DFT results

Formula  Symmetry  Case  Theory  Remark  Result  expt.
Hf2ZrSnO8  I-42m, No. 121  -  HSE06@PBE  -  computed smallest direct gap 5.622 eV  -
Ga4AlP5  R3m, No. 160  -  LAK  doubtful: it includes the strain energy of another functional's geometry  formation enthalpy -0.61 eV atom⁻¹  -
Pb2SSe  R-3m, No. 166  -0.5% strain applied along the [1-100] axis  revPBE  -  computed smallest direct gap 0.523 eV  unstrained PbS0.5Se0.5 (alloy, Fm-3m): band gap = 0.33 eV (300 K)
InAl3N4  P3m1, No. 156  -1% isotropic strain within the (0001) plane  MACE-MPA-0 (machine-learned potential)  -  volume per atom 11.7 A^3/atom  -
GaB5N4As2  Amm2  -  GFN1-xTB (tight binding)  -  lowest optical phonon frequency at Γ (imaginary shown as negative) -234.7 cm^-1  -
GeSi13  Cm  -  GFN1-xTB (tight binding)  doubtful  electron effective mass 0.34 m₀  -
Sr2NiTeO6  I4/m  -  r²SCAN  not the ground state  magnetic moment per atom 0.20 μB per atom  -
Cu2Al3  P-3m1, No. 164  -  EAM (force field)  -  volume per atom 16.0 A^3/atom  -
MnFe2  Fmmm, No. 69  under +1.5% shear between [001] and [100]  MEAM (force field)  -  energy relative to the unstrained structure 0.750 meV atom⁻¹; stress in shear 1.347 GPa  -
indium monotelluride (InTe)  P63/mmc, No. 194  -  PBE0  -  computed E_gap 1.40 eV  InTe (P63/mmc): band gap = 1.8 eV (film, 2 layers, scanning tunnelling spectroscopy)
tetramanganese nitride (Mn4N)  Pm-3m, No. 221  -  PET-OMat-S (machine-learned potential)  -  volume per atom 10.5 A^3/atom  volume = 11.57 Å³/atom (diffraction)
W2Nb2Se7Te  Pm, No. 6  -3% isotropic strain within the (001) plane  PBE+D3(BJ)  -  density of states within about 0.4 eV of the Fermi energy 0.513 states/eV per atom; energy relative to the unstrained structure 23.70 meV atom⁻¹; avg. in-plane stress (+ = tension) -6.009 GPa  -
rock-salt indium nitride  Fm-3m, No. 225  using the ZrN cell parameters  GGA-PBEsol  -  nearest-neighbor distance averaged over all atoms 2.277 Å; mean distance between the indium site and the 6 closest atoms 2.277 Å  -
Mg5Zn2O7  C2/m, No. 12  -  HSE06@PBE  -  computed smallest direct gap 5.405 eV  -
Zr2Ti2Hf3Si5  C2, No. 5  -  PET-MAD-S 1.6 (machine-learned potential)  -  volume per atom 17.7 A^3/atom  -
CuCo4Ni3  P-4m2, No. 115  -  GGA-PBE  -  density of states within about 0.2 eV of the Fermi energy 1.115 states/eV per atom; degree of spin polarisation around EF -71.69 %; maximum spin magnetic moment on a single atom 1.739 μ_B  -
Zr3HfO8  P-4m2, No. 115  +1% isotropic strain within the (001) plane  GGA-PBEsol  -  computed smallest direct gap 3.966 eV  -
TaTi2Al6  C222  at 10 GPa  GGA-PBEsol  doubtful: the average over energy may be far from the value at the Fermi level itself, and can even change the other way  density of states within about 0.2 eV of the Fermi energy 1.058 states/eV per atom  -
TlCuTiN2  P-4m2  -  GGA-PBE  -  density of states within about 0.2 eV of the Fermi energy 0.204 states/eV per atom  -
In2SbAlAs4  P3m1  -  PET-OMat-S (machine-learned potential)  -  volume per atom 29.2 A^3/atom  -
Ta3CoNi2C  Fd-3m, No. 227  -  GGA-PBE  -  magnetic moment per atom 0.00 μB per atom  -
BaSrHf2O6  Fm-3m  -  LDA (VWN)  -  electron effective mass 0.46 m₀  -
GST124 (GeSb2Te4)  R-3m, No. 166  +0.5% isotropic strain within the (10-10) plane  GGA-PBE  -  volume per atom 31.0 A^3/atom  -
Mn3Rh4Si3  Cmc21  -  GGA-PBE  -  lattice constant a 8.183 Å; cell length b 14.14 Å; lattice parameter c 4.819 Å  -